According to r²SCAN+D3(BJ)-ATM, LiNbO3 (LN) (space group #15) (remark: doubtful: it includes the strain energy of another functional's geometry) has a formation energy of -2.76 eV/atom. Experiment gives LiNbO3 (rhombohedral, R3c) a formation enthalpy of -1342 kJ/mol (powder, 298 K, oxide melt solution calorimetry with thermochemical cycle). According to HSE06@PBE, the (1 1 0) surface of GaP (gallium(III) phosphide) (15.6 Å film) has an electron affinity of 3.92 eV. In experiments on it, the electron affinity is 3.45 eV (single crystal, (110) face, cleaved surface, approximate preliminary value, photoemission). According to hybrid DFT (HSE06), alpha-vanadia has a theoretical smallest direct gap of 3.600 eV. In experiments on V2O5 (Pmmn), the smallest direct gap is 2.3 eV (powder, diffuse reflectance). At the DFT (r2SCAN) level, In (indium) (space group #139) shows a bulk modulus of 44 GPa. Measurements on it find a bulk modulus of 41.1 GPa (300 K). At the PBE+D3(BJ) level, a (1 1 0)-oriented CdSnS2 surface (space group #123) (11.1 Å film) shows a work function of 4.16 eV. According to PET-MAD-S 1.6+D3(BJ) (machine-learned potential), alpha-bismuth triselenide has a volume of 28.8 Å³/atom. Measurements on it find a volume of 28.38 Å³/atom (diffraction). According to DFT-PBEsol, a (11-20)-oriented ordered Mg0.25Zn0.75O surface (space group #160) (8.1 Å film) has a mean distance to the nearest neighbour of 1.914 Å, a distance between the film's outermost nuclei of 6.462 Å and a shortest distance between two atoms of 1.840 Å. At the DFT-PBEsol level, HfGeSi2O8 (space group #21) shows a density of 5.789 g/cm³, a mean distance to the nearest neighbour of 1.819 Å, a lattice constant a of 5.171 Å, a lattice constant b of 9.320 Å, a lattice constant c of 5.182 Å and a mean distance from Hf to its 6 nearest neighbours of 2.017 Å. According to DFT-PBEsol, the (11-20) surface of LaYS3 (lanthanum yttrium sulfide) (space group #156) (4.5 Å film) has a surface energy of 0.59 J/m2. According to DFT (r2SCAN), IrAl (space group P3m1) (under -3% of biaxial strain in the (0001) plane) has a density of states within about 0.4 eV of the Fermi level of 0.500 states/eV per atom. According to DFT (LDA), a 2D sheet of BiSbSeTe2 (space group #160) (1 layer) (remark: doubtful: it includes the strain energy of another functional's geometry) has a formation energy of -0.15 eV/atom. According to DFT (LDA), neutral mercury on the sulfur site (Hg_S) (next to 4 Zn) in HgZn2S3 (space group #186) (36-atom cell) has a net spin moment of the cell of 0.000 μB and a largest spin moment on one atom of 0.000 μB. According to revPBE, PtCu4 (space group R-3m) has a density of states within about 0.2 eV of the Fermi level of 0.326 states/eV per atom. According to DFT (r2SCAN), phi-AgIn2 has a lattice constant a of 6.857 Å and a lattice constant c of 5.740 Å. When AgIn2 (I4/mcm) is measured, a = 6.883, c = 5.615 Å (CuAl2 type). According to DFT (r2SCAN), a neutral palladium-site vacancy (V_Pd) in LiPd2Sn (space group #225) (32-atom cell, from the pure elements) has a formation energy of 0.85 eV. At the PET-OMat-S (machine-learned potential) level, LiSbSeS (space group #6) shows a formation energy of -0.63 eV/atom. At the DFT (r2SCAN) level, ZrSnS4 (space group #74) shows a theoretical widest gap near the Fermi level of 0.684 eV and a theoretical gap between filled and empty levels of 0.684 eV. According to MACE-MPA-0 (machine-learned potential), Ga6As2PSb3 (space group P31m) has a bulk modulus of 56 GPa. At the DFT-PBEsol level, ordered TiSi0.5Ge0.5 (space group #10) (under +1.5% of biaxial strain in the (001) plane (on the ordered crystal's own axes)) shows a density of states within about 0.4 eV of the Fermi level of 0.638 states/eV per atom. At the DFT-PBE level, an aluminum-for-titanium substitution (Al_Ti) in ZnTiO3 (zinc metatitanate) (space group #33) (1 in 8) shows a net spin moment of the cell of 0.914 μB and a largest spin moment on one atom of 0.142 μB. At the PET-OMat-S (machine-learned potential) level, neutral tellurium on the selenium site (Te_Se) in MoSeTe (space group #164) (under +1.2% of biaxial strain in the (0001) plane (on the ordered crystal's own axes), 24-atom cell, from the pure elements) (remark: doubtful: it includes the strain energy of another functional's geometry) shows a formation energy of 0.55 eV. According to DFT-PBE, Nb2O5 (niobia) (space group #55) has a mean electron effective mass of 0.99 m_e. As measured, Nb2O5 (phase not stated) has an electron mass of 3 m_e (density-of-states). According to DFT-PBEsol, a (0 1 0)-oriented InAlPAs surface (space group #6) (14.3 Å film) has an electron affinity of 4.40 eV. At the DFT-PBE level, Nb6AlAu (space group #200) (remark: doubtful: it includes the strain energy of another functional's geometry) shows an energy of mixing from Nb3Au and Nb3Al in the Pm-3n structure of -3.521 meV/atom. According to DFT-PBEsol, a neutral O vacancy in antiperovskite Ca3SnO (space group Pm-3m) (35-atom cell) has a theoretical gap between filled and empty levels of 0.000 eV. According to hybrid DFT (HSE06), a bismuth-for-tin substitution (Bi_Sn) in HfSnPtSe6 (space group #156) (1 in 4) (remark: doubtful: the moment doesn't fit the electron count, so bands are partly filled on this k-mesh) has a net spin moment of the cell of 0.500 μB and a largest spin moment on one atom of 0.045 μB. At the DFT-PBE level, a neutral interstitial carbon atom (C_i) in alpha-titanium (36-atom cell, from the pure elements) shows a formation energy of -1.71 eV. At the DFT-PBE level, the (11-20) surface of Ge2Si3C3Sn2 (space group R3m) (5.4 Å film) shows a surface energy of 0.83 J/m2. According to DFT-PBEsol, the (0001) surface of hcp Li (space group P63/mmc) (15.0 Å film) has a work function of 3.30 eV. When Li (bcc, Im-3m) is measured, the work function is 2.93 eV (298 K). At the PBE+D3(BJ) level, a neutral Cu-on-Al antisite in Cu2AlGaS4 (space group I-4) (32-atom cell) (remark: doubtful: the moment doesn't fit the electron count, so bands are partly filled on this k-mesh) shows a net spin moment of the cell of 0.591 μB and a largest spin moment on one atom of 0.058 μB. According to DFT (LDA), the (110) surface of CsCl-type CoSi (space group Pm-3m) (7.8 Å film) has a density of states within about 0.2 eV of the Fermi level of 0.757 states/eV per atom and a largest spin moment on one atom of 0.002 μB. At the DFT-PBE level, a neutral gallium-site vacancy (V_Ga) (site 2 of 2) in a sheet of ordered In0.5Ga0.5Te (36-atom cell) shows a height between the outermost atoms of 5.352 Å, a mean outward shift of the defect site's first shell of neighbours of -0.625 Å and a largest shift of a host atom of 1.197 Å.